DFT results

- MoS2, nanosheet, both in-plane lattice constants changed by +0.8%: HSE06 calculated E_g 2.20 eV
- monoclinic Al2As2GaP (No. 8), (001) biaxial strain, ε = -0.75%: PBE average volume per atom 22.4 Å^3/atom
- cubic GeO2 (No. 205): PET-OMat-S (machine-learned potential) G_Hill 139.5 GPa, modulus of elasticity (Hill average) 348.4 GPa, elastic tensor component C11 414.2 GPa, elastic tensor component C12 139.5 GPa, elastic tensor component C44 141.0 GPa, ν (Hill average) 0.249 [experiment: GeO2 (amorphous): shear modulus 18.7 GPa (glass, listed for glass transition range), Young's modulus 43 GPa; GeO2 (amorphous, vitreous): Poisson's ratio 0.19 (77 K)]
- CsCl-type HgLi (No. 221), uniaxial strain ∥ [110]: +0.75%: rVV10 DOS within ~0.2 eV of E_F 0.324 states/eV per atom, mean Fermi velocity ⟨v_F⟩ 11.36 10⁵ m/s, elastic strain energy 0.091 meV/atom, tension-positive uniaxial stress 0.182 GPa
- C40 CrSi2, uniaxial strain ∥ [0001]: -1.2%: GW (G₀W₀@PBE) calculated minimum direct band gap 0.636 eV [experiment: unstrained CrSi2 (P6222): smallest direct gap 0.67 eV (optical absorption)]
- CuPt-ordered InGaSb2 (R3m): PET-OMat-S (machine-learned potential) (remark: without LO-TO splitting) highest phonon wavenumber at q = 0 (without LO–TO splitting) 193 cm⁻¹
- tetragonal O2Zr (No. 137), at a pressure of 5 GPa: PBE+SOC effective mass of electrons 0.76 m_e
- trigonal CaN2Zn2 (No. 164): PBEsol average volume per atom 12.1 Å^3/atom
- Pd2Se3S (P21), -1.5% biaxial strain in the (001) plane: optB88-vdW (remark: doubtful) DOS within ~0.4 eV of E_F 0.182 states/eV per atom
- TaNb2C3 (P-3m1): PET-OMAD-S (machine-learned potential) softest optical mode frequency at q = 0 (negative if unstable) 98.15 cm⁻¹
- MnBN2 (P-3m1), at 8 GPa: rev-vdW-DF2 DOS within ~0.2 eV of E_F 0.531 states/eV per atom, DOS spin polarization near E_F -34.17 %, highest spin moment of any atom 0.321 μB
- tetragonal C3Sn (No. 115): BLYP elastic tensor component C33 406.4 GPa, elastic tensor component C44 65.34 GPa, ν (Hill average) 0.256, Vickers hardness (empirical model) 14.30 GPa, polycrystalline P-wave velocity 7.085 km s⁻¹, shear sound speed (polycrystalline) 4.060 km s⁻¹
- Au2AgIn2 (P3m1), at 4 GPa: PBE+D3(BJ) average volume per atom 19.3 Å^3/atom
- PTe2Ti2, nanosheet: r²SCAN E_vac − E_F 5.02 eV
- γ-CuBr (F-43m): PET-OMat-S (machine-learned potential) average volume per atom 23.2 Å^3/atom [experiment: volume 23.03 Å³/atom (diffraction)]
- monoclinic PtS4Ti (No. 10), at a pressure of 1.5 GPa: PBE+D3(BJ) softest optical mode frequency at q = 0 (negative if unstable) -200.1 cm⁻¹
- rock-salt PbTe (No. 225): HSE06 calculated minimum direct band gap 1.093 eV [experiment: smallest direct gap 0.32 eV (rocksalt, 300 K)]
- hexagonal CrGe3La (No. 194), (11-20) biaxial strain, ε = +3%: LDA magnetic moment 0.26 μB/atom [experiment: unstrained CrGe3La (hexagonal, P63/mmc): saturation moment per atom 0.25 μB]
- rhombohedral N8Si3Zr3 (No. 166): PBEsol harmonic mean of the directional hole effective masses 0.636 m_e
- orthorhombic ordered Hf0.25Ti0.75N (No. 65), (100) biaxial strain, ε = +2%: GFN1-xTB (tight binding) average volume per atom 9.6 Å^3/atom
- cubic MoRuTaW (No. 216): MACE-MPA-0 (machine-learned potential) G_Hill 94.54 GPa, modulus of elasticity (Hill average) 256.1 GPa, elastic tensor component C11 416.8 GPa, elastic tensor component C12 232.2 GPa, elastic tensor component C44 96.05 GPa, ν (Hill average) 0.355
- Pb2GaSbO6 (P4/mmm): PBE elastic tensor component C33 213.8 GPa, elastic tensor component C44 58.38 GPa, ν (Hill average) 0.285, polycrystalline P-wave velocity 5.186 km s⁻¹, shear sound speed (polycrystalline) 2.842 km s⁻¹, Debye temperature Θ_D from the average sound velocity 401.0 K
- rhombohedral CoFe4NiPt2 (No. 160): EAM (force field) G_Hill 74.47 GPa, modulus of elasticity (Hill average) 201.1 GPa, elastic tensor component C11 362.1 GPa, elastic tensor component C12 171.1 GPa, elastic tensor component C13 140.7 GPa, elastic tensor component C33 389.0 GPa
- rhombohedral N5Nb2Ti2V (No. 160): r²SCAN average volume per atom 9.9 Å^3/atom
- rhombohedral ordered Ge1.5Si1.5N4 (No. 146), (0001) biaxial strain, ε = -1.5%: PBEsol (remark: doubtful) harmonic mean of the directional hole effective masses 1.264 m_e
- hexagonal Co9Mo (No. 187), +1.6% (0001) biaxial strain, out-of-plane dimension fixed: PBEsol DOS within ~0.2 eV of E_F 0.959 states/eV per atom, DOS spin polarization near E_F -44.50 %, highest spin moment of any atom 1.702 μB, elastic strain energy 9.010 meV/atom, mean in-plane stress (negative in compression) 8.209 GPa
- Co2InGaO5 (P63/mmc): PBE+U highest spin moment of any atom 2.710 μB
- rhombohedral SbScSe2Te (No. 160): optB88-vdW (remark: without LO-TO splitting) highest phonon wavenumber at q = 0 (without LO–TO splitting) 247 cm⁻¹
- YNbO4 (Cmmm), at 7.5 GPa: PBEsol calculated E_g 2.30 eV [experiment: YNbO4 (C2/c) at ambient pressure: band gap 4.1 eV]
- CuAu-ordered Al0.5Ga0.5As (No. 115), uniaxial strain ∥ [100]: +0.5%: PET-OMAD-S+D3(BJ) (machine-learned potential) average volume per atom 22.2 Å^3/atom
- HfCrN2 (Imm2): PET-OMat-S (machine-learned potential) average volume per atom 10.5 Å^3/atom
- hexagonal ordered AlSe0.5S0.5 (No. 186): PBEsol+D3 calculated E_g 1.05 eV